Boltzmann equation in r2SCAN gives Ag2SnTe2Se (space group Cmc21) (temperature: 100) an average lattice thermal conductivity at 100 K from the Boltzmann transport equation with r2SCAN of 2.26 W/m-K, a minimum principal component of κ_ph(100 K) from the BTE at the r²SCAN level of 2.12 W/m-K, an anisotropy factor κ_lat(max)/κ_lat(min) at T = 100 K from the BTE with the r2SCAN meta-GGA of 1.19, an average phonon linewidth-to-frequency ratio at 100 K from the Boltzmann transport equation with r2SCAN of 2.07 % and an off-diagonal fraction κ_OD/κ_L at 100 K (BTE, r2SCAN) of 2.19 %.

Boltzmann equation in r2SCAN gives CsLaZnTe3 (space group Cmcm) an off-diagonal fraction κ_OD/κ_L at 300 K (BTE, r2SCAN) of 12.87 %, an anisotropy factor κ_lat(max)/κ_lat(min) at T = 300 K from the BTE with the r2SCAN meta-GGA of 4.31, a lattice thermal conductivity along the least conductive direction at 300 K (r2SCAN) of 0.266 W/m-K, an average phonon linewidth-to-frequency ratio at 300 K from the Boltzmann transport equation with r2SCAN of 3.94 % and an average lattice thermal conductivity at 300 K from the Boltzmann transport equation with r2SCAN of 0.68 W/m-K.

r2SCAN+rVV10, for the best-conducting or the mean polarisation predicts that rhombohedral MgSb₃O₆ (space group R-3) has an energy of the lowest-lying plasmon mode for the most conducting or the mean polarization of 1.00 eV.

HSE06 gives monoclinic Ta₂O₅ (space group C2) a calculated VBM–CBM gap of 3.8 eV. In experiments on Ta2O5 (Amm2), the band gap is 4.0 eV (powder, diffuse reflectance).

isotropic Eliashberg theory in r2SCAN predicts that rhombohedral ordered Zr₀.₅Ti₀.₅N (space group R-3m) has a superconducting critical temperature T_c (isotropic Migdal–Eliashberg, r2SCAN, with any spin–orbit coupling correction) of 13.0 K.

r2SCAN, with independent particles gives layered perovskite Sr₂MoO₄ an imaginary refractive index k of the film at 365 nm of 0.18 and a real part of the film's complex refractive index at 365 nm of 2.17.

r²SCAN predicts that wolframite-type ScNbO₄ has a shear elastic modulus of 69 GPa and a Young's modulus E of 184 GPa.

BSE on r2SCAN gives monoclinic CaMgF₄ (space group C2/c) (element: F, site: F2) a Bethe-Salpeter exciton binding energy E_b of the first F 1s absorption peak of 1.4 eV and a F K-edge XLD of 1.26 Mb.